compound  symmetry  system  functional  remark  result  observed
Au2CaSiS4  Pmn21  -  vdW-DF2  -  formation energy -0.9 eV per atom  -
VCo3Ga2  #65  -  PBEsol+DMFT  -  largest lasting moment of a d shell in the paramagnet 0.402 μB; largest instantaneous moment of a d shell 1.841 μB; mass enhancement of the quasiparticles 1.650  -
Cs2GeF2Cl4  #139  -  SevenNet-l3i5 (machine-learned potential)  -  formation energy -1.9 eV per atom  -
Cs2SrSn2SeS3  #8  -  PET-MAD-S 1.6 (machine-learned potential)  -  volume 33 Å³ per atom  -
VCuSe2  #186  -  r²SCAN  -  density 6.484 g/cm³; mean distance to the nearest neighbour 2.387 Å; lattice constant a 3.445 Å; lattice constant c 13.58 Å; mean distance from the V site to its 7 nearest neighbours 2.581 Å  -
In2TeS4  C2/m  -1.5% biaxial strain in the (001) plane  PBEsol+D3(BJ)  doubtful: it relaxed to a cell whose proportions differ from the given one's by over 8%  calculated band gap 0.7 eV  -
La2IBr5  #8  -  SevenNet-l3i5+D3(BJ) (machine-learned potential)  -  bulk modulus 22 GPa  -
TiMo2Si2C5  #160  -  r²SCAN  -  density of states within about 0.2 eV of the Fermi level 0.405 states/eV per atom  -
ZrAgCu  #107  -  SevenNet-l3i5 (machine-learned potential)  -  formation energy -0.1 eV per atom  -
RbNaH2I4  #23  -  HISS  -  calculated band gap 4.9 eV  -
HfZrPtN  #187  -  GGA-PBEsol  -  lowest optical phonon at the zone centre (negative if imaginary) 52.39 cm⁻¹  -
In3Al2As5  #160  +3% uniaxial strain along [0001]  GGA-PBEsol  -  calculated band gap 0.0 eV  -
ZnAlAsS  #160  -  MACE-MPA-0 (machine-learned potential)  -  elastic constant C44 29.36 GPa; Poisson's ratio (Hill average) 0.308; longitudinal speed of sound in a polycrystal 5.498 km/s; transverse speed of sound in a polycrystal 2.894 km/s; elastic Debye temperature 344.1 K  -
BaGa2Ge2  #139  -  GGA-PBEsol  -  density 6.172 g/cm³; mean distance to the nearest neighbour 2.804 Å; lattice constant a 4.454 Å; lattice constant c 11.45 Å; mean distance from the Ga site to its 4 nearest neighbours 2.639 Å  -
SrSc2S4  #97  -  rev-vdW-DF2  -  hole mass (harmonic mean over directions) 1.145 m_e  -
MoSn3S6Se2  #12  -  AM05  -  density of states within about 0.4 eV of the Fermi level 0.529 states/eV per atom  -
ZrNbC  #189  on the lattice of ZrWC  LAK  -  calculated band gap 0.0 eV  -
Ba2Ir2Zn  #166  -  SevenNet-0 (machine-learned potential)  doubtful: it relaxed to a cell whose proportions differ from the given one's by over 8%; without LO-TO splitting  highest zone-center phonon frequency 224 cm⁻¹  -
Pb2GaNbO6  #87  -  DD-RSH-CAM+SOC  -  calculated band gap 3.8 eV  -
Cu2GeS3  #44  -1.5% uniaxial strain along [010]  r²SCAN  without LO-TO splitting  highest zone-center phonon frequency 404 cm⁻¹  -
Cu3Ge  #221  -  GGA-PBEsol  without LO-TO splitting  highest zone-center phonon frequency 227 cm⁻¹  -
LaLiBi2  #129  -  HSE  -  volume 28 Å³ per atom  -
Pb3Zn2S3Te2  #160  -  GGA-PBEsol  -  volume 24 Å³ per atom  -
2H-AlP  -  +1.6% biaxial strain in the (0001) plane  PET-OMat-S (machine-learned potential)  -  energy relative to the unstrained cell 6.185 meV/atom; mean in-plane stress, positive in tension 2.879 GPa  -
Sc2PtGa3  #156  -  GGA-PBEsol  -  calculated band gap 0.0 eV  -
SrO2  Cmcm  -  LDA+SOC  -  volume 16 Å³ per atom  SrO2 (I4/mmm): volume = 13.76 Å³/atom (diffraction)
InSe  #58  -  r²SCAN  -  highest zone-centre vibration of the computed cell 234.8 cm⁻¹  -
Mg2Ga2S5  #164  -  HSE06+D3  -  volume 20 Å³ per atom  -
TaTi3CN3  #99  -  r²SCAN  -  density of states within about 0.2 eV of the Fermi level 0.391 states/eV per atom  -
SbSCl  #12  -  HSE06+D3(BJ)  -  volume 24 Å³ per atom  -
Ag2ZnSiS4  I-4  -  AM05  -  formation energy -0.5 eV per atom  -
Co2Si  #225  -  GGA-PBEsol  -  lowest optical phonon at the zone centre (negative if imaginary) 245.9 cm⁻¹  -